La4AuAl12 in Im-3m by DFT-r2SCAN -> ωp 3.46 eV, rms Fermi velocity ⟨v_F²⟩^(1/2) 5.27 ×10⁵ m/s, product of electrical resistivity ρ and carrier mean free path λ 23.2 ×10⁻¹⁶ Ω m²
RbMnAlTe3 in Cmcm by r2SCAN+rVV10 -> net spin moment 0.00 μB/atom
TlCdScTe3 in P21/m by r2SCAN+rVV10 -> occupation n_6s per Tl atom 1.9, VBM-referenced center of mass of the occupied Tl 6s partial DOS -5.13 eV, occupation n_6p per Tl atom 1.1, occupation n_4d per Cd atom 10, VBM-referenced center of mass of the occupied Cd 4d partial DOS -9.12 eV, occupation n_3d per Sc atom 1.7
Pd5AuIn2 in I4/mmm by DFT-r2SCAN -> mean atomic volume 16.3 Å^3/atom
Pd2AsO4 in P-1 by DFT-r2SCAN -> ωp 1.82 eV, rms Fermi velocity ⟨v_F²⟩^(1/2) 2.41 ×10⁵ m/s, product of electrical resistivity ρ and carrier mean free path λ 50.9 ×10⁻¹⁶ Ω m², lowest plasma frequency ωp 0.53 eV, maximum plasma frequency 3.03 eV, electrical resistivity times electron mean free path (ρ·λ) for transport along the best axis 22.5 ×10⁻¹⁶ Ω m²
NaEu(CO3)2 in Pmc21 by r2SCAN shifted to the HSE06 gap -> calculated offset of the absorption onset above the band gap 0.08 eV, direct absorption edge (α = 10 μm⁻¹) 2.27 eV, α_direct at λ = 589 nm 0.00 per μm, theoretical maximum power conversion efficiency of a 0.5 μm thick solar cell from direct absorption 16.5 %
CoNi2As4 in C2/m by DFT-r2SCAN -> imaginary part of the interband dielectric function at 3 eV 19, imaginary part of the interband dielectric function at 5 eV 8.9
TlThCl5 in Immm by r2SCAN+rVV10 -> electron effective mass mn* (density of states) 4.1 m₀, NC (300 K) 2.1e+20 per cm³, gap to the next-higher conduction band 0.12 eV, hole eff. mass 0.96 m₀, mh* (DOS) 3.3 m₀, effective density of states at the valence band edge at 300 K 1.5e+20 per cm³
K2UBr4Cl2 in C2/m by r2SCAN+U -> electron effective mass at 7° from [10−1] 8.9 m₀, electron effective mass along [010] 14 m₀, electron effective mass at 26° from [101] 19 m₀
MnAlSi in I4mm by DFT-HSE06 -> calculated band gap 2.04 eV
Cr5Te6Se2 in C2/m by DFT-HSE06 -> calculated band gap 0.00 eV
orthorhombic BiF3 by DFT-r2SCAN -> calculated Eg^dir 6.03 eV, calculated E_gap with SO coupling 4.80 eV
Li2Tl2NpTe4 in C2/m by r2SCAN+rVV10 -> formation energy per atom -0.87 eV per atom
YMn2Si2C in P4/mmm by DFT-r2SCAN -> imaginary part of the interband dielectric function at 0.5 eV 52, imaginary part of the interband dielectric function at 0.75 eV 43, imaginary part of the interband dielectric function at 1 eV 31, imaginary part of the interband dielectric function at 1.25 eV 26, imaginary part of the interband dielectric function at 1.5 eV 22, imaginary part of the interband dielectric function at 2 eV 17
Zr2Ru12P7 in P-6 by DFT-r2SCAN -> mean imaginary dielectric constant ε₂ due to interband transitions at wavelengths of 800 to 2500 nm 31
C13H11Cl2NO2S in P-1 by r2SCAN+rVV10 -> formation energy per atom -0.16 eV per atom
Np5Ge4 in P63/mcm by DFT-r2SCAN -> formation energy per atom -0.60 eV per atom
Pr2Pd3Ge5 in Ibam by DFT-r2SCAN -> width of the photon-energy range with hyperbolic dispersion 0.00 eV, mean imaginary dielectric constant ε₂ due to interband transitions at wavelengths of 800 to 2500 nm 42
BiNpPuO2 in Cmcm by DFT-r2SCAN -> absolute local spin moment on Np including SOC 3.05 Bohr magnetons, absolute local spin moment on Pu including SOC 4.11 Bohr magnetons, total spin moment M_spin with spin–orbit coupling (SOC) 8.28 μB per formula unit
α-GeTe in R3m by GW (G₀W₀@r2SCAN) -> calculated Eg^dir 0.97 eV, quasi-particle pole strength at the valence band top 0.77, Z factor at the conduction band edge 0.77, calculated E_gap with SO coupling 0.63 eV, calculated SOC-corrected minimum direct gap 0.91 eV; vs experimental value: band gap 0.6 eV (distorted rock salt)
PbAl2(SeO3)4 in P1 by DFT-r2SCAN -> energy above the convex hull 0.0 meV per atom, cohesive energy (E_coh) 4.41 eV per atom, ρ_calc 5.00 g/cm^3, formation energy per atom including spin-orbit coupling -1.540 eV per atom
Mg3PtAl3Sn2 in P-62m by DFT-r2SCAN -> shear elastic modulus 36.4 GPa, elastic modulus (E) 93.4 GPa, lateral contraction ratio ν 0.28, ρ_calc 5.43 g/cm^3, bulk modulus 72.1 GPa, universal elastic anisotropy index 0.04
Sr2SnTe2S2 in P21/m by r2SCAN+rVV10 -> ρ_calc 4.82 g/cm^3
TlFeO2Br2 in Pmm2 by r2SCAN+U+rVV10 -> energy above the convex hull 156 meV per atom, ρ_calc 6.20 g/cm^3, formation energy per atom including spin-orbit coupling -0.925 eV per atom
YPdPtSi2 in P4/nmm by DFT-r2SCAN -> formation energy per atom -1.09 eV per atom
Ba2Pd6InSn in C2/m by DFT-r2SCAN -> occupation n_5p per Ba atom 6.0, barycentre of the filled part of the Ba 5p band referenced to the Fermi energy -13.69 eV, occupation n_4d per Pd atom 9.5, barycentre of the filled part of the Pd 4d band referenced to the Fermi energy -2.74 eV, occupation n_5s per In atom 1.3, barycentre of the filled part of the In 5s band referenced to the Fermi energy -6.00 eV
Rb2LiTiBr6 in C2/m by r2SCAN+U+rVV10 -> energy above the convex hull 0.0 meV per atom, ρ_calc 3.95 g/cm^3
ZrTe in P4/nmm by r2SCAN+rVV10 -> average Bader charge of Zr 1.09 e, average Bader charge of Te -1.09 e
RbFeBP2O8(OH) in P21/c by r2SCAN+U -> mean atomic volume 12.5 Å^3/atom
barite (BaSO4) by DFT-r2SCAN -> elastic constant C44 6.9 GPa, elastic constant C55 29.1 GPa, elastic constant C66 25.0 GPa
BaAg2In2 in I4/mmm by DFT-r2SCAN -> imaginary part of the interband dielectric function at 0.5 eV 34, imaginary part of the interband dielectric function at 0.75 eV 26, imaginary part of the interband dielectric function at 1 eV 35, imaginary part of the interband dielectric function at 1.25 eV 38, imaginary part of the interband dielectric function at 1.5 eV 25, imaginary part of the interband dielectric function at 2 eV 9.6
VCr in Imma by DFT-r2SCAN -> reflectance at a wavelength of 450 nm 58 %, reflectance at a wavelength of 550 nm 55 %, reflectance at a wavelength of 633 nm 52 %, reflectance at a wavelength of 650 nm 51 %